Calculated properties

Q: What does HISS give for C2N2O6S2 in C2/c (remark: doubtful)?
A: The hole effective mass (harmonic mean over directions) is 7.608 m0.

Task: estimate the r²SCAN+D3(BJ) result for lanthanum bromide (LaBr3) in R-3.
Answer: hole effective mass (harmonic mean over directions) 1.391 m0, modulus of rigidity (Hill average) 2.88 GPa, E_Hill 7.76 GPa, single-crystal elastic constant C11 16.15 GPa and single-crystal elastic constant C12 12.71 GPa

Task: estimate the DFT-PBEsol result for Cr3Ru in Pm-3n (on the lattice of Cr3Co).
Answer: DOS within ~0.2 eV of EF 1.279 states/eV per atom, modulus of rigidity (Hill average) 143.1 GPa, E_Hill 385.6 GPa, single-crystal elastic constant C11 671.5 GPa, single-crystal elastic constant C12 296.2 GPa and single-crystal elastic constant C44 119.2 GPa

Q: What does PBEsol+DMFT give for Nb4O5 in P42/nmc (-2.4% biaxial strain in the (110) plane)?
A: The maximum dynamically screened moment of a d shell in the paramagnetic state is 0.074 Bohr magnetons, the largest instantaneous d-shell magnetic moment is 1.575 Bohr magnetons and the quasi-particle mass in units of the bare band mass is 1.131.

Q: What does DFT-PBEsol give for Na2MnSnSe4 in I-4 (-2.4% uniaxial strain along [001])?
A: The highest spin magnetic moment among all atomic sites is 4.106 Bohr magnetons, the strain-induced change in total energy is 0.201 meV per atom and the σ (uniaxial, tension positive) is -0.085 GPa.

Q: What does DFT-PBEsol give for MnNi2Zn in R-3m (remark: not the ground state)?
A: The cell volume per atom is 11.5 Å³/atom.

Task: estimate the SevenNet-l3i5 (machine-learned potential) result for Cu2ZnGeTe4 in Fmm2.
Answer: energy per atom referenced to the I-4 atomic arrangement -1.018 meV per atom

Q: What does DFT-PBEsol give for K2AgAuS2 in C2/m?
A: The incompressibility is 18 GPa.

Task: estimate the rev-vdW-DF2 result for GeTiS2Te2 in P-3m1.
Answer: DOS within ~0.2 eV of EF 0.364 states/eV per atom

Q: What does DFT-r2SCAN give for Ta7Ni in Im-3m (+2.25% biaxial strain in the (110) plane, other dimensions held)?
A: The mean nearest-neighbour (NN) spacing is 2.831 Å, the minimum distance from Ta to its nearest neighbors is 2.831 Å and the longest Ta–X distance (X = first-shell neighbor) is 2.873 Å.

Task: estimate the DFT-r2SCAN result for γ-molybdenum monocarbide.
Answer: a-axis lattice constant 2.914 Å, cell parameter along the c axis 2.821 Å, density ρ 8.639 g cm⁻³, mean nearest-neighbour (NN) spacing 2.196 Å and shortest distance between molybdenum and a neighbouring atom 2.196 Å
Experimentally, it has a = 2.901, c = 2.786 Å (hexagonal, diffraction database reference) and a density of 8.774 g/cm³ (WC type, 298 K, theoretical, from lattice constants).

Task: estimate the DFT-PBEsol result for RuSn2 in I4/mcm.
Answer: cell volume per atom 19.2 Å³/atom
In the lab, it shows a volume of 19.37 Å³/atom (diffraction).

Q: What does DFT-r2SCAN give for Mn3Co4Al in Cmmm (Cmmm order with 33% unlike pairs)?
A: The DOS within ~0.4 eV of EF is 0.717 states/eV per atom, the near-EF spin polarization is 43.71 %, the highest spin magnetic moment among all atomic sites is 3.032 Bohr magnetons and the energy per atom referenced to the I4/mmm atomic arrangement is 8.380 meV per atom.

Task: estimate the HSE06+D3(BJ) result for C2N2S2Se in Pnma (at 0.5 GPa).
Answer: computed min. direct gap 3.533 eV and hole effective mass (harmonic mean over directions) 1.929 m0

Task: estimate the SCAN result for pentacopper silicide (Cu5Si) in P-62m (remark: doubtful: it includes the strain energy of another functional's geometry).
Answer: enthalpy of formation -0.06 eV per atom

Q: What does r²SCAN+rVV10 give for Co2Pt5Ir3Si5 in R3m?
A: The DOS within ~0.4 eV of EF is 0.837 states/eV per atom.

Task: estimate the DFT (LDA) result for 1T-hafnium diselenide (+3% uniaxial strain along [0001]).
Answer: cell volume per atom 23.8 Å³/atom

Q: What does DFT-HSE06 give for Ag3AsO4 in P-43n (-3% biaxial strain in the (001) plane) (remark: doubtful)?
A: The computed electronic band gap is 1.18 eV.
When unstrained Ag3AsO4 (P-43n) is measured, the band gap is 1.55 eV (powder, diffuse reflectance).

Task: estimate the DFT-HSE06 result for BaSrLaRuO6 in F-43m (remark: not the ground state).
Answer: cell volume per atom 15.4 Å³/atom

Task: estimate the PET-OMat-S (machine-learned potential) result for SrGe5Te6 in C2/m.
Answer: lowest Γ-point phonon frequency excluding acoustic modes (imaginary reported as negative) -86.46 cm-1

Task: estimate the MACE-MPA-0 (machine-learned potential) result for Co5Pt4Ni in P3m1.
Answer: incompressibility 219 GPa

Q: What does DFT-r2SCAN give for TaNi7 in Fm-3m (+3% uniaxial strain along [110], other dimensions held) (remark: doubtful)?
A: The total magnetic moment per atom is 0.29 μB per atom.

Task: estimate the DFT (LDA) result for C38H22 in P2_1/c (at 2 GPa).
Answer: hole effective mass (harmonic mean over directions) 2.608 m0

Q: What does DFT-r2SCAN give for TiFeN in P4/nmm?
A: The incompressibility is 208 GPa.